Computed values

| Formula | Symmetry | System | Functional | Remark | Result | lab value |
|---|---|---|---|---|---|---|
| hexagonal perovskite Ba5Ta4O15 | - | - | PBEsol0 | - | theoretical widest gap near the Fermi level 5.171 eV; theoretical gap between filled and empty levels 5.171 eV | band gap = 3.98 eV (powder, UV-vis diffuse reflectance) |
| Mg3Cd2HgTe6 | No. 8 | neutral V_Te defect (site 3 of 6), 36-atom cell | N12 | - | theoretical widest gap near the Fermi level 1.106 eV; theoretical gap between filled and empty levels 1.106 eV | - |
| K2P2O5F2 | No. 15 | Na_K defect, 1 in 8 | DFT-LDA | - | theoretical widest gap near the Fermi level 4.957 eV; theoretical gap between filled and empty levels 4.957 eV | - |
| AgZn2AlS4 | I-42m | Au substituting for Zn, 1 in 8 | TASK | - | theoretical widest gap near the Fermi level 2.838 eV; theoretical gap between filled and empty levels 0.103 eV | - |
| Mg3Cd3S2Te4 | P1 | - | r²SCAN | - | theoretical widest gap near the Fermi level 1.669 eV; theoretical gap between filled and empty levels 1.669 eV | - |
| CuBC4N4 | No. 215 | Bi_Cu defect, 1 in 4 | TASK | doubtful | theoretical widest gap near the Fermi level 1.636 eV | - |
| RbK2IrH6 | No. 225 | Cs_Rb defect, 1 in 4 | DD-RSH-CAM | - | theoretical widest gap near the Fermi level 6.321 eV; theoretical gap between filled and empty levels 6.321 eV | - |
| InAl5N6 | P3m1 | C substituting for N (site 2 of 6), 16.7% C | HSE06+D3(BJ) | doubtful | theoretical widest gap near the Fermi level 1.421 eV; net spin moment of the cell 0.057 μB; largest spin moment on one atom 0.029 μB | - |
| ordered In0.8Ga0.2N | No. 82 | Si_N defect (next to 4 In), 1 in 15 | HSE12 | - | theoretical widest gap near the Fermi level 0.540 eV; theoretical gap between filled and empty levels 0.540 eV; net spin moment of the cell 1 μB; largest spin moment on one atom 0.271 μB | In0.8Ga0.2N (alloy, P63mc): band gap = 0.98 eV (film, 10 K, photoluminescence) |
| NaLi2MoF6 | No. 148 | Cl_F defect, 1 in 24 | HSE | - | theoretical widest gap near the Fermi level 4.348 eV; theoretical gap between filled and empty levels 4.348 eV; net spin moment of the cell 12 μB; largest spin moment on one atom 1.998 μB | - |
| 1T-HfSe2 | P-3m1 | - | PBEsol+SOC | - | theoretical widest gap near the Fermi level 0.232 eV; theoretical gap between filled and empty levels 0.232 eV | band gap = 1.1 eV |
| GeTe | - | Se substituting for Te in a sheet, 6.25% Se | HISS+SOC | - | theoretical widest gap near the Fermi level 2.402 eV; theoretical gap between filled and empty levels 2.402 eV | - |
| In4S2Se3Te | - | sheet | HISS+SOC | - | theoretical widest gap near the Fermi level 1.030 eV; theoretical gap between filled and empty levels 1.030 eV | - |
| In4Ga2AlAs7 | R3m | neutral In vacancy (site 3 of 4), 56-atom cell | HSE | - | theoretical widest gap near the Fermi level 0.341 eV; theoretical gap between filled and empty levels 0.000 eV | - |
| ordered Mg0.125Zn0.875O | No. 119 | Ga_Zn defect (site 2 of 2), 1 in 14 | HSE | - | theoretical widest gap near the Fermi level 2.340 eV; theoretical gap between filled and empty levels 0.000 eV | - |
| Ba2CaF6 | No. 71 | - | r²SCAN | - | theoretical widest gap near the Fermi level 7.290 eV; theoretical gap between filled and empty levels 7.290 eV | - |
| chalcopyrite CuAlSe2 | - | Ni_Cu defect, 1 in 16 | r²SCAN | - | theoretical widest gap near the Fermi level 0.892 eV; theoretical gap between filled and empty levels 0.892 eV | undoped CuAlSe2 (I-42d): band gap = 2.67 eV (295 K) |
| Hf2Sn2S7Se | No. 156 | neutral V_Sn defect (next to 3 S and 3 Se), 36-atom cell | HSE06+D3(BJ) | - | theoretical widest gap near the Fermi level 1.208 eV; theoretical gap between filled and empty levels 1.208 eV | - |
| Mg2Zn3S4Se | No. 119 | P_S defect (next to 4 Zn), 1 in 12 | HSE | - | theoretical widest gap near the Fermi level 2.189 eV; theoretical gap between filled and empty levels 0.748 eV; net spin moment of the cell 1 μB; largest spin moment on one atom 0.384 μB | - |
| BiS2 | No. 12 | Te_S defect (site 4 of 4), 1 in 24 | rVV10 | - | theoretical widest gap near the Fermi level 0.913 eV; theoretical gap between filled and empty levels 0.913 eV | undoped BiS2 (C2/m): optical gap = 1.1 eV (at an unstated temperature, by UV-Vis-NIR spectroscopy) |
| RuPSe | No. 14 | - | HSE | - | theoretical widest gap near the Fermi level 0.838 eV; theoretical gap between filled and empty levels 0.838 eV | - |
| CsCuZnSe2 | No. 67 | S_Se defect, 6.25% S | r2SCAN+rVV10 | doubtful: the cells may differ in a second way, such as a distortion that only some of them made, so their differences needn't come from the stated change | theoretical widest gap near the Fermi level 2.205 eV; theoretical gap between filled and empty levels 2.205 eV | - |
| Li2MgGeTe4 | I-4 | - | HSE | - | theoretical widest gap near the Fermi level 1.946 eV; theoretical gap between filled and empty levels 1.946 eV | - |
| γ-H2CdO2 | - | Zn_Cd defect, 1 in 6 | GW (G0W0@HSE06) | - | theoretical widest gap near the Fermi level 4.337 eV; theoretical gap between filled and empty levels 4.337 eV | H2CdO2 (P-3m1): band gap = 4.45 eV (nanostructure, 40 nm, optical absorption) |